Simulation summary

Calculations on K8Li6Be6GeF30 in P3 with r2SCAN+rVV10 (remark: without LO-TO splitting) yield a top optical phonon of 895 cm⁻¹.
Calculations on wulfenite (lead(II) molybdate) in I4_1/a with r2SCAN (remark: without LO-TO splitting) yield a top optical phonon of 884 cm⁻¹. Measurements on it find a highest zone-centre phonon of 876 cm⁻¹ (tetragonal wulfenite, powder, Raman spectroscopy).
Calculations on cubic Al1 F6 In2 Li1 in Fm-3m with r2SCAN (remark: without LO-TO splitting) yield a top optical phonon of 531 cm⁻¹.
With r2SCAN+rVV10, we obtain for trigonal Bi2 Cl1 Cs1 F6 in P-3m1 (remark: without LO-TO splitting) a top optical phonon of 499 cm⁻¹.
With r2SCAN, we obtain for cubic rubidium aluminate in Fd-3m (remark: without LO-TO splitting) a top optical phonon of 953 cm⁻¹.
Calculations on LiTaO2 in P63/mmc with HSE06 (remark: without LO-TO splitting) yield a top optical phonon of 704 cm⁻¹.
Calculations on rhombohedral F1 Hf1 N1 in R-3m with r2SCAN+rVV10 (remark: without LO-TO splitting) yield a top optical phonon of 628 cm⁻¹.
Calculations on tetragonal hafnium molybdate in P4/nnc with r2SCAN (remark: without LO-TO splitting) yield a top optical phonon of 992 cm⁻¹.
With r2SCAN+rVV10, we obtain for orthorhombic B3 Be2 O24 P7 in C222 (remark: without LO-TO splitting) a top optical phonon of 1341 cm⁻¹.
Calculations on orthorhombic Os1 S1 Si1 in Pmn2_1 with r2SCAN (remark: without LO-TO splitting) yield a top optical phonon of 513 cm⁻¹.
With r2SCAN, we obtain for Sc3Ti4Ta3O20 in Cmmm (remark: without LO-TO splitting) a top optical phonon of 839 cm⁻¹.
Calculations on orthorhombic K2 Pt1 Se2 in Immm with r2SCAN+rVV10 (remark: without LO-TO splitting) yield a top optical phonon of 219 cm⁻¹.
Calculations on hexagonal lead difluoride in P6_3mc with r2SCAN (remark: without LO-TO splitting) yield a top optical phonon of 303 cm⁻¹. In the lab, PbF2 (Fm-3m) shows a highest zone-centre phonon of 257 cm⁻¹ (300 K, Raman scattering).
Calculations on CsLiPb2Te3 in R3m with r2SCAN+rVV10 (remark: without LO-TO splitting) yield a top optical phonon of 330 cm⁻¹.
With r2SCAN+rVV10, we obtain for Tl2Pd3Se4 in Fmmm (remark: without LO-TO splitting) a top optical phonon of 251 cm⁻¹.
With r2SCAN+D4, we obtain for tetragonal Bi1 Cl2 La1 O2 in P4/nmm (remark: without LO-TO splitting) a top optical phonon of 536 cm⁻¹.